Crystal  Symmetry  Case  Theory  Remark  Result  measured
Ba2Lu2O5  Ima2  neutral Li_i defect, 36 atoms per supercell  WC  -  calculated widest gap near the Fermi level 1.762 eV; calculated gap between filled and empty levels 0.000 eV  -
BeCu2GeTe4  I-4  neutral Ge_i defect, 40 atoms per supercell  r2SCAN0  doubtful  calculated widest gap near the Fermi level 1.387 eV  -
β-NaFeO2-type MgN2Si  -  Lu_Mg defect, substitution level 1/8  HSE  -  calculated widest gap near the Fermi level 4.412 eV; calculated gap between filled and empty levels 0.425 eV; net spin moment of the cell 1 μB; largest spin moment on one atom 0.161 μB  undoped MgN2Si (wurtzite-type superstructure, orthorhombic, Pna21): band gap = 5.6 eV (powder, X-ray absorption and emission spectroscopy)
SeSr6Te5  C2/m  neutral V_Te defect (site 1 of 3), 36 atoms per supercell  GGA-PBEsol  doubtful: the moment doesn't fit the electron count, so bands are partly filled on this k-mesh  calculated widest gap near the Fermi level 1.023 eV; calculated gap between filled and empty levels 0.000 eV  -
Ag2ZnSiS4  Pc  Cu substituting for Zn, 1 in 4  HSE  -  calculated widest gap near the Fermi level 2.193 eV; calculated gap between filled and empty levels 0.534 eV; net spin moment of the cell 1 μB; largest spin moment on one atom 0.411 μB  undoped Ag2ZnSiS4 (Pc): optical gap = 3.28 eV (at an unstated temperature, by diffuse reflectance spectroscopy)
Ga3In5P8  Cm  neutral V_In defect (site 3 of 5), 32 atoms per supercell  MGGAC  -  calculated widest gap near the Fermi level 1.777 eV; calculated gap between filled and empty levels 0.000 eV  -
MoS3TeW  R3m  -  DD-RSH-CAM  -  calculated widest gap near the Fermi level 0.811 eV; calculated gap between filled and empty levels 0.811 eV  -
In3AlPAs3  Pm  Sn substituting for Al, 1 in 4  r²SCAN  -  calculated widest gap near the Fermi level 0.428 eV; calculated gap between filled and empty levels 0.000 eV  -
Hf4ZrSSe9  P3m1  -  HSE06+D3(BJ)  -  calculated widest gap near the Fermi level 1.072 eV; calculated gap between filled and empty levels 1.072 eV  -
LiNbO3-type O3TiZn  -  Ca_Ti defect, substitution level 1/8  HSEsol  -  calculated widest gap near the Fermi level 3.619 eV; calculated gap between filled and empty levels 0.485 eV; net spin moment of the cell 2 μB; largest spin moment on one atom 0.281 μB  undoped O3TiZn (R-3): band gap = 3.1 eV
AlBAs2  P-4m2  Se substituting for As (next to 2 Al and 2 B), 1 in 16  GGA-PBEsol  -  calculated widest gap near the Fermi level 0.257 eV; calculated gap between filled and empty levels 0.000 eV  -
Ga2Al3As5  Cm  neutral As vacancy (site 3 of 5), 30-atom cell  WC  -  calculated widest gap near the Fermi level 0.679 eV; calculated gap between filled and empty levels 0.000 eV  -
BaZrO3  I4/mcm  -  HSEsol  -  calculated widest gap near the Fermi level 4.627 eV; calculated gap between filled and empty levels 4.627 eV  BaZrO3 (perovskite, Pm-3m): band gap = 5.0 eV (powder, optical spectroscopy)
GaIn5P6  C222  -  DFT-LDA  -  calculated widest gap near the Fermi level 0.612 eV; calculated gap between filled and empty levels 0.612 eV  -
C2CsO2  C2/m  neutral H_i defect, 40 atoms per supercell  HSE  doubtful: it relaxed to a cell whose proportions differ from the given one's by over 8%  calculated widest gap near the Fermi level 2.110 eV; calculated gap between filled and empty levels 2.110 eV; net spin moment of the cell 1 μB; largest spin moment on one atom 0.200 μB  -
WMo2Se3Te3  -  neutral Se-on-Te antisite (next to 2 Mo and 1 W) in a sheet, 27-atom cell  DFT-LDA  -  calculated widest gap near the Fermi level 1.295 eV; calculated gap between filled and empty levels 1.295 eV  -
Ba2CuBiO6  I4/mmm  neutral Cu vacancy, 40-atom cell  HSE12s  -  calculated widest gap near the Fermi level 0.255 eV; calculated gap between filled and empty levels 0.000 eV; net spin moment of the cell 3 μB; largest spin moment on one atom 0.578 μB  -
Cl3KMn  I4/mcm  -  PBEsol0  -  calculated widest gap near the Fermi level 5.969 eV; calculated gap between filled and empty levels 5.969 eV; largest spin moment on one atom 4.529 μB  Cl3KMn (α, Pnma): ordered moment = 4.6 μB (for Mn)
Hf2S2Se4Ti  P3m1  neutral S_Se defect (site 1 of 4), 36 atoms per supercell  SCAN0  -  calculated widest gap near the Fermi level 1.521 eV; calculated gap between filled and empty levels 1.521 eV  -
Pb4S6SeSn3  Cm  neutral V_Pb defect (site 1 of 4), 42 atoms per supercell  HLE17  -  calculated widest gap near the Fermi level 1.049 eV; calculated gap between filled and empty levels 0.000 eV  -
BaF6SnV  P1  neutral Ba_i defect, 27 atoms per supercell  GGA-PBEsol  -  calculated widest gap near the Fermi level 0.655 eV; calculated gap between filled and empty levels 0.000 eV  -
O12V5  P1  Ti_V defect (site 5 of 5), 20% Ti doping  GGA-PBEsol  -  calculated widest gap near the Fermi level 1.874 eV; calculated gap between filled and empty levels 1.874 eV  -
Cu2GeSeTe2  Cmc2_1  -  HSE  -  calculated widest gap near the Fermi level 0.430 eV; calculated gap between filled and empty levels 0.430 eV  -
STeW  -  neutral V_Te defect in a sheet, 48 atoms per supercell  r2SCAN+rVV10  -  calculated widest gap near the Fermi level 0.967 eV; calculated gap between filled and empty levels 0.967 eV  -
MgTiF6  R-3  Ga substituting for Ti, 1 in 4  DD-r2SCANH  doubtful: the run may have ended in a false, metastable or unconverged electronic or spin state  calculated widest gap near the Fermi level 8.176 eV; calculated gap between filled and empty levels 0.000 eV  -
Cd5MgSTe5  P3m1  neutral V_Te defect (site 4 of 5), 36 atoms per supercell  r2SCAN+D3(BJ)  -  calculated widest gap near the Fermi level 0.971 eV; calculated gap between filled and empty levels 0.971 eV  -
Sc4In2AlN7  Cm  neutral In vacancy (site 2 of 2), 42-atom cell  GGA-PBEsol  -  calculated widest gap near the Fermi level 1.256 eV; calculated gap between filled and empty levels 0.000 eV  -
cinnabar-type HgTe  -  Mo_Hg defect, substitution level 1/12  HSE  doubtful: the moment doesn't fit the electron count, so bands are partly filled on this k-mesh  calculated widest gap near the Fermi level 0.669 eV; calculated gap between filled and empty levels 0.000 eV; net spin moment of the cell 2.5 μB; largest spin moment on one atom 2.325 μB  undoped HgTe (zincblende, F-43m): band gap = 0.0 eV (298 K, zero-gap, direct)
Cl3GeNa  R3c  neutral V_Ge defect, 30 atoms per supercell  HSE  doubtful  calculated widest gap near the Fermi level 2.503 eV  -
MoO3  Pnna  neutral F_i defect, 32 atoms per supercell  HSE  -  calculated widest gap near the Fermi level 2.267 eV; calculated gap between filled and empty levels 0.000 eV  undoped MoO3 (Pnma): band gap = 2.9 eV (crystalline)
BaSe4Sn2Sr  P2/m  P_Se defect (next to 1 Ba, 3 Sn and 2 Sr), substitution level 1/16  AM05  -  calculated widest gap near the Fermi level 0.889 eV; calculated gap between filled and empty levels 0.000 eV  -
CaTi2O4-type Al2MgO4  -  Au_Mg defect, substitution level 1/10  DSH  doubtful  calculated widest gap near the Fermi level 4.913 eV  -